Simulation summary

With r2SCAN, we obtain for tetragonal AuNi6Ir (No. 123) a net moment of 0.7 μB per atom. With LDA, we obtain for CoPt6In (P4/mmm) (+1% biaxial strain in the (001) plane) (remark: not the ground state) a net moment of 0.4 μB per atom. Calculations on cubic CoSrBa2Se6 (No. 225) with r2SCAN yield a net moment of 0.1 μB per atom. Calculations on tetragonal Mn4MgS4Te (No. 119) with PBEsol yield a net moment of 1.9 μB per atom. Calculations on KNdO2 (R-3m) (+1.5% biaxial strain in the (10-10) plane, other dimensions held) with PBEsol+SOC yield a net moment of 0.7 μB per atom. Calculations on tetragonal Rh2PuSi2 (No. 139) ((100)-plane biaxial strain: +3%) with r2SCAN (remark: not the ground state) yield a net moment of 1.1 μB per atom. Calculations on tetragonal CdCoMnSi (No. 99) with WC yield a net moment of 0.6 μB per atom. Experimentally, unstrained CeRu2As2 (I4/mmm) has a saturation moment per atom of 0.234 μB (powder, in a saturating field, along c, 2 K, high-field magnetisation along the easy axis). With PBEsol+SOC, we obtain for CeRu2As2 (I4/mmm) (-1% biaxial strain in the (001) plane) a net moment of 0.1 μB per atom. With WC, we obtain for Co3PtAl4 (Im-3m) a net moment of 0.2 μB per atom. Calculations on rhombohedral AlRuIn2O6 (No. 148) (at the lattice parameters of Bi2RuAlO6) with r2SCAN yield a net moment of 0.1 μB per atom. With r2SCAN, we obtain for tetragonal Rh2CrCa (No. 123) (at 12 gigapascals) a net moment of 0.6 μB per atom. With LDA, we obtain for tetragonal Ga5FeU (No. 139) (remark: doubtful: the cells may differ in a second way, such as a distortion that only some of them made, so their differences needn't come from the stated change) a net moment of 0.0 μB per atom.